DFT results

As measured, ZrO2 (Fm-3m) has a = 5.07 Å (fluorite). HSEsol gives cubic ZrO2 (Fm-3m) a unit-cell edge length a of 5.038 angstrom.

In experiments on CdCl2 (R-3m), the band gap is 6.4 eV (single crystal, near-normal-incidence reflectance). B3LYP predicts that CdCl2 (cadmium chloride) (R-3m) (on the r2SCAN+rVV10 structure) (remark: it relaxed far from the starting structure) has a theoretical direct band gap of 5.35 eV.